First-principles data

According to r2SCAN, ordered Cd₀.₇₅Zn₀.₂₅Se [#121] has a D_calc of 5.488 g/cm³, an average nearest-neighbour interatomic distance of 2.535 Å, a lattice parameter a of 6.019 Å, a lattice parameter c of 12.00 Å and an average distance between Cd and its 4 nearest neighbours of 2.653 Å.
At the MACE-MPA-0 (machine-learned potential) level, Cs2MgC2O6 [R-3m] shows an elastic stiffness coefficient c44 of 12.87 GPa, a Poisson's ratio (Hill) of 0.227, a polycrystalline longitudinal elastic wave velocity v_l of 3.317 km/s, a polycrystalline transverse sound velocity of 1.972 km/s and a Debye temperature from elastic constants of 254.6 K.
At the r2SCAN level, Sr2Ag3In [Cm] shows a volume of 26.7 Å³/atom.
At the PBEsol level, wurtzite CdS [#186] (shear strain of +1.5% between the [0001] and [1-100] directions) shows a theoretical E_g^dir of 1.075 eV. Experiment gives unstrained CdS (P63mc) a band gap of 2.42 eV.
At the MACE-MPA-0 (machine-learned potential) level, Al1 Ir2 Mn1 Y1 [#119] (remark: not the ground state) shows a B_0 of 126 GPa.
According to LDA, Hf2PdAl3 [R-3m] has a formation enthalpy of -0.65 eV/atom.
According to PBEsol, Ag1 S2 Y1 [#141] has a lowest Γ-point phonon frequency excluding acoustic modes (imaginary reported as negative) of -46.89 1/cm, a mean clamped-ion dielectric constant of 8.520, a directionally averaged long-wavelength refractive index of 2.919 and a birefringence n_∥ − n_⊥ relative to the optic axis of -0.230.
According to SevenNet-0+D3(BJ) (machine-learned potential), ordered TiS₂Br₁.₅Cl₀.₅ [#1] has a G_VRH of 9.18 GPa, an E_VRH of 24.05 GPa and a Poisson's ratio (Hill) of 0.310.